## BaTcN3 (Cmcm, orthorhombic)
LDA results
remark: doubtful: it includes the strain energy of another functional's geometry
formation energy: -0.75 eV per atom

## Cu2ZrCl6 (R3, rhombohedral)
r2SCAN+D3(BJ) results
volume: 23.0 Å³ per atom

## Cs2SrMgI2Br4 (I4/mmm, tetragonal), keeping the Cs2CaMgI2Br4 lattice
r2SCAN+SOC results
computed band gap: 4.51 eV

## FeGe (iron germanide) (Pm-3m, cubic)
optB86b-vdW results
volume: 12.1 Å³ per atom
expt.: FeGe (P213): volume 12.89 Å³/atom (diffraction)

## BI3 (boron triiodide) (P6_3/m, hexagonal), P = 6 GPa
PET-OMat-S+D3(BJ) (machine-learned potential) results
lowest optical phonon at the zone centre (negative if imaginary): 35.86 cm⁻¹

## ZnPd3 (I4/mmm, tetragonal)
GGA-PBEsol results
lowest optical phonon at the zone centre (negative if imaginary): 134.7 cm⁻¹

## CsRbLi2Te2 (P4mm, tetragonal)
r²SCAN results
volume: 34.3 Å³ per atom

## Sc4GaAs5 (Imm2, orthorhombic)
HISS+SOC results
computed smallest direct gap: 2.273 eV
hole mass (harmonic mean over directions): 1.053 m_e

## TiSiO4 (titanium orthosilicate) (I4_1/a, tetragonal)
PBEsol+SOC results
remark: without LO-TO splitting
highest zone-center phonon: 890 cm⁻¹

## InAlP2 (R3m, rhombohedral), (11-20) plane strained biaxially by +2%
GGA-PBEsol results
remark: doubtful
static dielectric constant: 12.4

## MgCd2SeTe2 (Cm), at 8 GPa
r2SCAN-L results
volume: 28.2 Å³ per atom

## scheelite-type BaWO4 (I41/a), started as I41/a
r²SCAN results
elastic constant C33: 85.00 GPa
elastic constant C44: 28.39 GPa
Poisson's ratio (Hill average): 0.318
longitudinal speed of sound in a polycrystal: 3.942 km/s
transverse speed of sound in a polycrystal: 2.036 km/s
elastic Debye temperature: 264.6 K

## Ta2W2Mo (I4mm, tetragonal)
MS-B86bl results
remark: doubtful: it includes the strain energy of another functional's geometry
formation energy: -0.13 eV per atom

## WNi2 (Cmcm, orthorhombic)
HISS results
density of states within about 0.2 eV of the Fermi level: 0.249 states/eV per atom

## ZnAl2SnN4 (I-4)
MACE-MPA-0+D3(BJ) (machine-learned potential) results
bulk modulus: 178 GPa

## YZrLi2 (Fm-3m, cubic), keeping the YZrZn2 lattice
r2SCAN+D3(BJ)-ATM results
computed band gap: 0.00 eV

## Pt3Ag2Cu (P-3m1, trigonal), uniaxial strain ∥ [11-20]: +2%
LDA+SOC results
density of states within about 0.2 eV of the Fermi level: 0.459 states/eV per atom

## MgTaAu2 (I4/mmm)
GGA-PBEsol results
phonon-limited resistivity at 300 K: 36.1 μΩ cm

## CdS (R3m)
r²SCAN results
lowest optical phonon at the zone centre (negative if imaginary): 29.58 cm⁻¹
mean lattice thermal conductivity at 300 K: 11.88 W/(m K)
lattice thermal conductivity across the c axis at 300 K: 12.23 W/(m K)
mean lattice thermal conductivity at 300 K with a single isotope of each element: 12.42 W/(m K)
expt.: CdS (P63mc): thermal conductivity 0.2 W/(cm K) (300 K); CdS (greenockite, P63mc): thermal conductivity 14 W/(m K) (in the basal plane)

## cubic gallium antimonide, (001) plane strained biaxially by -2%
GGA-PBEsol results
energy relative to the unstrained cell: 6.179 meV/atom
mean in-plane stress, positive in tension: -1.813 GPa

## BaCa2LaCu (P4/mmm, tetragonal)
r2SCAN+rVV10 results
volume: 38.9 Å³ per atom

## GeTa3C3Sn (Amm2)
GGA-PBEsol results
lowest optical phonon at the zone centre (negative if imaginary): 67.88 cm⁻¹

## CaAg2Sn (P4/mmm, tetragonal)
PET-OMat-S (machine-learned potential) results
volume: 22.8 Å³ per atom

## AgSnCl3 (P1, triclinic)
SevenNet-l3i5+D3(BJ) (machine-learned potential) results
bulk modulus: 14 GPa